Calculated properties

TaWSe4 (P-6m2, #187) by PBE+D3(BJ) -> volume 20.6 Å³ per atom
Al3B5As8 (P3m1) by PBE+D3(BJ) -> volume 16.4 Å³ per atom
orthorhombic vanadium pentoxide (Pmmn, #59) by PBEsol -> lattice parameter along the a axis 3.540 angstrom, unit-cell parameter b 11.53 angstrom, cell length c 4.336 angstrom, volumetric mass density 3.412 g cm⁻³, mean nearest-neighbour (NN) spacing 1.692 angstrom, minimum distance from O to its nearest neighbors 1.583 angstrom [observed: a = 11.512, b = 4.371, c = 3.564 Å (alpha, orthorhombic layered, Pmnm setting, X-ray diffraction, on the paper's own axes), density = 3.4 g/cm³ (α)]
CdZn3O4 (Cm, #8), -1% axial strain in the [100] direction by PBE -> longest Zn bond length in the first coordination shell 2.064 angstrom, average Poisson strain 0.364 %